r2SCAN gives trigonal ordered Ta0.375Nb0.625N [No. 156] (-0.8% biaxial strain in the (0001) plane) a density of states within about 0.4 eV of the Fermi level of 0.073 states/eV per atom, an energy relative to the unstrained cell of 3.673 meV/atom and a mean in-plane stress, positive in tension of -6.551 GPa.
LDA predicts that monoclinic ordered MoSe0.75Te1.25 [No. 6] (at 4 GPa) (remark: doubtful: the average over energy may be far from the value at the Fermi level itself, and can even change the other way) has a density of states within about 0.4 eV of the Fermi level of 0.344 states/eV per atom.
PBEsol gives orthorhombic Fe3Co2Ni7 [No. 25] (+3.6% biaxial strain in the (001) plane) a density of states within about 0.4 eV of the Fermi level of 0.874 states/eV per atom, a spin polarisation near the Fermi level of -55.24 %, a largest spin moment on one atom of 2.863 μB, an energy relative to the unstrained cell of 20.65 meV/atom and a mean in-plane stress, positive in tension of 8.059 GPa.
r2SCAN gives monoclinic HfNbTi2O8 [No. 8] (remark: doubtful) a density of states within about 0.4 eV of the Fermi level of 0.283 states/eV per atom.
LDA predicts that trigonal Ta5MoC3N3 [No. 156] (-2% uniaxial strain along [11-20]) has a density of states within about 0.4 eV of the Fermi level of 0.335 states/eV per atom, an energy relative to the unstrained cell of 7.596 meV/atom and a uniaxial stress, positive in tension of -11.84 GPa.
r2SCAN predicts that trigonal TaTi2C2Si [No. 156] has a density of states within about 0.4 eV of the Fermi level of 0.312 states/eV per atom.
PBEsol gives tetragonal NbZrSi2O8 [No. 119] a density of states within about 0.4 eV of the Fermi level of 0.238 states/eV per atom.
PBEsol gives hexagonal Nb3AlC2 [No. 194] (+2% biaxial strain in the (0001) plane, other dimensions held) a density of states within about 0.4 eV of the Fermi level of 0.346 states/eV per atom, an energy relative to the unstrained cell of 16.54 meV/atom and a mean in-plane stress, positive in tension of 9.579 GPa.
PBE predicts that orthorhombic SnFeGe [No. 46] (spins alternating (110) planes) has a density of states within about 0.4 eV of the Fermi level of 0.832 states/eV per atom, a largest spin moment on one atom of 1.563 μB and an energy relative to the ferromagnetic start of 125.9 meV per Fe atom.
PBE predicts that tetragonal LaMnSi [No. 129] (spins ferromagnetic) has a density of states within about 0.4 eV of the Fermi level of 0.817 states/eV per atom, a spin polarisation near the Fermi level of -46.78 % and a largest spin moment on one atom of 1.836 μB. When LaMnSi (P4/nmm) is measured, the ordered moment is 3.27 μB (powder, for Mn, 1.4 K, neutron diffraction).
rev-vdW-DF2 gives orthorhombic InAgO [No. 28] (-0.8% uniaxial strain along [010]) a density of states within about 0.4 eV of the Fermi level of 0.150 states/eV per atom, an energy relative to the unstrained cell of 0.097 meV/atom and a uniaxial stress, positive in tension of -0.164 GPa.
LDA gives trigonal ordered Ta0.25Nb0.75SSe [No. 156] (remark: doubtful) a density of states within about 0.4 eV of the Fermi level of 0.675 states/eV per atom.